PBEsol+DMFT predicts that Ir6MnRu in P4/mmm has a maximum long-time d-shell magnetic moment in the paramagnetic phase of 2.134 μB and a max. d-shell μ_inst of 2.809 μB.
mBJ gives CoSr2H5 in I4mm a directional harmonic mean hole mass ⟨1/m_h*⟩⁻¹ of 1.799 m_0.
SCAN predicts that Co7Al in Fm-3m (+1.6% biaxial strain in the (001) plane) has a near-Fermi-level density of states (DOS, window half-width ≈ 0.2 eV) of 0.621 states/eV per atom, a spin polarisation in the vicinity of the Fermi level of -40.60 % and a maximum atom-resolved spin moment of 1.670 μB.
DFT-r2SCAN predicts that YbPd2Pt in P4/mmm (-0.8% biaxial strain in the (001) plane) has a calculated energy gap of 0.00 eV.
DFT-r2SCAN gives L12 TiCo3 in Pm-3m (remark: doubtful) a magnetization M of 0.70 μB per atom.
DFT-HSE06 gives AlPd2Ti in P63/mmc a calculated energy gap of 0.00 eV.
vdW-DF-C09 gives AlH3 (aluminum hydride) in R-3c (pressure: 20 GPa) a calculated energy gap of 2.67 eV. Measurements on AlH3 (R-3c) at ambient pressure find an optical gap of 3.72 eV (powder, UV-vis diffuse reflectance absorption edge).
DFT-PBEsol gives Al4Ru5Mn in P4/mmm a V/N of 13.1 Å3/atom.
PBEsol+SOC gives CoPt2Cu3 in Pmmm (+0.5% biaxial strain in the (001) plane) a near-Fermi-level density of states (DOS, window half-width ≈ 0.2 eV) of 0.739 states/eV per atom, a maximum atom-resolved spin moment of 1.825 μB and a maximum on-site orbital magnetic moment (absolute value) of 0.069 μB.
HSE06+D3(BJ) gives Hf2VTe6 in C2/m an E_f of -0.80 eV atom⁻¹.
HSE06+D3(BJ) gives Sb2PTe3 in Cm a calculated energy gap of 0.00 eV.
DFT-PBEsol gives CuLuO2 in R-3m (-2.4% axial strain in the [1-100] direction) a V/N of 14.2 Å3/atom.
WC predicts that Ge2SiC in R3m has a near-Fermi-level density of states (DOS, window half-width ≈ 0.2 eV) of 0.195 states/eV per atom.
SevenNet-0 (machine-learned potential) predicts that Cu2Ag2EuLaGe4 in C222 has a bulk modulus B of 77 GPa.
DFT-PBEsol gives NiCo7 in I4/mmm (at the lattice parameters of Co7Ir) (remark: doubtful: it relaxed to a cell whose proportions differ from the given one's by over 8%) a near-Fermi-level density of states (DOS, window half-width ≈ 0.2 eV) of 1.457 states/eV per atom, a spin polarisation in the vicinity of the Fermi level of -79.19 % and a maximum atom-resolved spin moment of 1.806 μB.
DFT-r2SCAN predicts that In4AuCoSr2 in Amm2 has a near-Fermi-level density of states (DOS, window half-width ≈ 0.2 eV) of 0.589 states/eV per atom.
DFT-r2SCAN gives AlTaSi in P21/m (biaxially strained by +1.5% in the (010) plane) an a-axis lattice constant of 8.805 Å, a unit-cell edge length b of 3.591 Å, a lattice parameter c of 11.86 Å, a ρ_calc of 8.363 g/cm3, a mean nearest-neighbour distance of 2.595 Å and a shortest bond length from Al to its first coordination sphere of 2.597 Å.
DFT-HSE06 gives PbNb5 in Cmmm (+1% biaxial strain in (010), no Poisson relaxation) a calculated energy gap of 0.00 eV.
DFT-PBEsol predicts that SbNiH6 in R-3 (pressure: 3 GPa) has a near-Fermi-level density of states (DOS, window half-width ≈ 0.2 eV) of 0.195 states/eV per atom.
PBE0 gives Ca4As2ClI in R-3m a calculated smallest valence-to-conduction band gap at the same k-point of 3.046 eV.
SevenNet-l3i5 (machine-learned potential) gives Ce2O2Cl5 in Cmmm (-1.5% biaxial strain in the (010) plane) an E_strain of 4.330 meV/atom and an average of the two in-plane principal stresses (tension taken as positive) of -1.565 GPa.
BEEF-vdW predicts that stannite ZnAg2GeS4 has a m_e* of 0.14 m_0.
DFT-r2SCAN predicts that SnAl2ZnN4 in Pm (+2% biaxial strain in (001), no Poisson relaxation) has a calculated energy gap of 1.09 eV.
PET-OMat-S (machine-learned potential) gives BiIrTi6 in Pm-3 (pressure: 3 GPa) a V/N of 16.7 Å3/atom.